{"compound": "Hf2Nb2CN3", "space_group": "Pmmm", "method": "AM05", "average volume per atom [A^3/atom]": 11.0}
{"compound": "Nb3Se2", "space_group": "#166", "method": "HSE06 hybrid DFT", "average volume per atom [A^3/atom]": 18.5}
{"compound": "Ba2SrW2O9", "space_group": "#166", "method": "DFT (PBEsol)", "average volume per atom [A^3/atom]": 13.5}
{"compound": "Al4P3N", "space_group": "#221", "method": "HISS", "bulk modulus K [GPa]": 141}
{"compound": "RuPt2NiAl4", "space_group": "Cmmm", "method": "PET-OMat-S (machine-learned potential)", "G_Hill [GPa]": 64.87, "modulus of elasticity (Hill average) [GPa]": 173.9, "Hill-averaged Poisson ratio": 0.340, "vL (polycrystal) [km/s]": 5.185, "isotropic aggregate VS [km/s]": 2.550, "elastic Debye temperature θD [K]": 356.4}
{"compound": "GeTiO4", "space_group": "#14", "system": "using the GeSiO4 cell parameters", "method": "PBEsol0+SOC", "computed E_gap [eV]": 4.64}
{"compound": "TaCr2", "space_group": "Fd-3m", "system": "+2% uniaxial strain along [111], other dimensions held", "method": "PET-OMAD-S (machine-learned potential)", "E_strain [meV per atom]": 3.883, "uniaxial stress (+ tensile, − compressive) [GPa]": 4.600}
{"compound": "TiNb2N", "space_group": "P4/nmm", "method": "HSE06 hybrid DFT", "bulk modulus K [GPa]": 204}
{"compound": "Mg4Se3Te", "space_group": "Cm", "method": "r2SCAN meta-GGA", "computed minimum vertical band gap [eV]": 2.674}
{"compound": "Rb2LaBiS4", "space_group": "#10", "method": "HSE06 hybrid DFT", "electron effective mass [m₀]": 0.40}
{"compound": "MgLa3O", "space_group": "Pm-3m", "method": "DFT (PBEsol)", "average volume per atom [A^3/atom]": 25.7}
{"compound": "vanadium monoselenide", "space_group": "#194", "system": "under uniaxial strain of +2% in the [0001] direction", "method": "DFT (PBEsol)", "remark": "not the ground state", "N(E) within ~0.2 eV of EF [states/eV per atom]": 1.062, "⟨vF⟩ [10⁵ m/s]": 2.262, "spin polarization around the Fermi energy [%]": 46.14, "largest local spin magnetic moment μ_spin [μB]": 1.806, "E_strain [meV per atom]": 1.527, "uniaxial stress (+ tensile, − compressive) [GPa]": 1.394}
{"compound": "LiCu2BiS4", "space_group": "#121", "system": "ε_biax = -0.75% in the (001) plane", "method": "r2SCAN+SOC", "N(E) within ~0.2 eV of EF [states/eV per atom]": 0.425, "E_strain [meV per atom]": 0.511, "mean in-plane stress (negative in compression) [GPa]": -0.407}
{"compound": "SrYAgS2Se", "space_group": "#63", "method": "PET-OMAD-S (machine-learned potential)", "average volume per atom [A^3/atom]": 23.3}
{"compound": "Mg2BN2Br", "space_group": "#15", "method": "HSE06 hybrid DFT", "lattice parameter a [Å]": 9.135, "unit-cell parameter b [Å]": 6.600, "lattice constant c [Å]": 6.512, "crystal density [g/cc]": 2.996, "average nearest-neighbor distance ⟨dNN⟩ [Å]": 1.809, "lattice parameter β (conventional cell) [deg]": 109.1, "observed": "a = 9.151, b = 6.621, c = 6.476 Å (powder diffraction, on the paper's own axes); Mg2BN2Br (monoclinic): density = 3.004 g/cm³ (powder, X-ray density)"}
{"compound": "Ba5Bi2O2", "space_group": "#123", "method": "DFT (PBEsol)", "G_Hill [GPa]": 15.61, "modulus of elasticity (Hill average) [GPa]": 41.38, "elastic modulus C11 [GPa]": 55.74, "elastic modulus C12 [GPa]": 45.52, "elastic modulus C13 [GPa]": 21.44, "elastic modulus C33 [GPa]": 68.09}
{"compound": "PtCu4", "space_group": "#87", "method": "WC", "N(E) within ~0.4 eV of EF [states/eV per atom]": 0.358}
{"compound": "GaAl3PAs3", "space_group": "#8", "method": "DFT (PBEsol)", "average volume per atom [A^3/atom]": 22.2}
{"compound": "CuAuSn", "space_group": "#216", "system": "using the CuInSn cell parameters", "method": "BLYP", "N(E) within ~0.2 eV of EF [states/eV per atom]": 0.376, "⟨vF⟩ [10⁵ m/s]": 11.14}
{"compound": "rhombohedral barium bismuthate", "space_group": "#148", "system": "(11-20) plane strained biaxially by +2.25%, remaining dimensions unchanged", "method": "r2SCAN meta-GGA", "remark": "doubtful: the cells may differ in a second way, such as a distortion that only some of them made, so their differences needn't come from the stated change", "computed minimum vertical band gap [eV]": 1.205}
{"compound": "B19 MoIr", "space_group": "#51", "method": "HSEsol+SOC", "computed E_gap [eV]": 0.00, "observed": "band gap = 0 eV (a metal, no gap)"}
{"compound": "Ba3Sr", "space_group": "#25", "method": "HSE06 hybrid DFT", "enthalpy of formation [eV per atom]": 0.02}
{"compound": "TiWAl", "space_group": "#194", "method": "MS2", "average volume per atom [A^3/atom]": 15.4}
{"compound": "LaCuO3", "space_group": "#40", "method": "DFT-LDA", "average volume per atom [A^3/atom]": 13.3, "observed": "LaCuO3 (P4/mmm): volume = 11.59 Å³/atom (diffraction)"}
{"compound": "Nb3CN2", "space_group": "Cm", "method": "DFT (PBEsol)", "softest optical mode frequency at q = 0 (negative if unstable) [cm⁻¹]": 210.1, "electron-phonon coupling parameter": 0.282, "electron mean free path at room temperature [nm]": 7.248}
{"compound": "Ni2AuPb", "space_group": "#225", "method": "HSE06 hybrid DFT", "computed E_gap [eV]": 0.00}
{"compound": "CaAuF5", "space_group": "#2", "method": "HSE06 hybrid DFT", "enthalpy of formation [eV per atom]": -2.37}
{"compound": "BaCaS2", "space_group": "#166", "method": "SevenNet-l3i5 (machine-learned potential)", "average volume per atom [A^3/atom]": 28.3}
{"compound": "Sn7Ge6PbSi2", "space_group": "#6", "method": "DFT-LDA", "N(E) within ~0.4 eV of EF [states/eV per atom]": 0.079, "energy of mixing ΔE_mix (reference states: Sn7Ge6Si3 and Sn7Ge6Pb3, both in space group Pm) [meV per atom]": 14.00}
{"compound": "CuAs", "space_group": "#164", "method": "rMS-RPBEl", "N(E) within ~0.2 eV of EF [states/eV per atom]": 0.390, "⟨vF⟩ [10⁵ m/s]": 7.255}
{"compound": "MgGeN2", "space_group": "P3m1", "method": "r2SCAN meta-GGA", "bulk modulus K [GPa]": 146}
{"compound": "CdZn3S4", "space_group": "#38", "method": "r2SCAN-L", "enthalpy of formation [eV per atom]": -0.89}